First-principles data

CoCu in P-6m2 / SCAN / DOS within ~0.4 eV of E<sub>F</sub>: 0.539 states/eV per atom / spin polarisation near the Fermi level: -49.46 % / largest local magnetic moment (spin contribution): 1.816 μ_B
ordered Hf<sub>2.5</sub>Zr<sub>0.5</sub>N<sub>4</sub> in R-3m, no. 166 / DFT (PBEsol) / crystallographic density D<sub>x</sub>: 9.977 g/cm^3 / average nearest-neighbor distance: 2.101 angstrom / lattice constant a: 6.358 angstrom / length of lattice vector c: 15.63 angstrom / mean bond length at the Hf site for 4-fold coordination: 2.134 angstrom / mean bond length at the Zr site for 4-fold coordination: 2.196 angstrom
InGaSe2, sheet / PBE+D4 (remark: doubtful) / VBM depth below vacuum: 6.03 eV
SrAg2Sn2 in I4/mmm, neutral Sr-on-Sn antisite, 25-atom cell / DFT-LDA / mean outward displacement of first-shell atoms from the defect site: 0.362 angstrom / largest host-atom relaxation distance: 0.604 angstrom
Ge2SiC in R3m, (11-20) surface, 5.3 Å film / DFT-LDA (remark: doubtful) / DOS within ~0.2 eV of E<sub>F</sub>: 0.147 states/eV per atom
CuPt-ordered Al<sub>0.5</sub>Ga<sub>0.5</sub>As in R3m, no. 160, (11-20) surface plane, 6.0-Å-thick slab / DFT (PBEsol) / average nearest-neighbor distance: 2.453 angstrom / slab thickness d between the centres of the outermost atoms: 4.504 angstrom / minimum distance between any two atoms: 2.439 angstrom
orthorhombic PtGe / DFT (PBE) / mean atomic volume: 16.8 Å³/atom [experimental value: volume = 16.14 Å³/atom (diffraction)]
ZrN in P63/mmc / PET-OMat-S (machine-learned potential) / formation enthalpy: -1.47 eV/atom [experimental value: ZrN (Fm-3m): formation enthalpy = -365.3 kJ/mol (298 K, NIST-JANAF thermochemical tables)]
HfSn2Se6, sheet / DFT-LDA / VBM depth below vacuum: 6.02 eV
WZ InP, (10-10) surface plane, 10.9-Å-thick slab / DFT (PBE) / average nearest-neighbor distance: 2.537 angstrom / slab thickness d between the centres of the outermost atoms: 9.039 angstrom / minimum distance between any two atoms: 2.473 angstrom
ordered CdS<sub>0.25</sub>Se<sub>0.25</sub>Te<sub>0.5</sub> in Pm, no. 6, neutral point defect Te<sub>S</sub>, 32-atom cell, chemical potentials of the pure elements / WC (remark: doubtful: it includes the strain energy of another functional's geometry) / energy of formation: 0.56 eV
beta-SiC, point defect P<sub>C</sub>, sublattice concentration 1/16 / r2SCAN meta-GGA (remark: doubtful) / total magnetization of the cell: 0.000 μ_B / largest local magnetic moment (spin contribution): 0.000 μ_B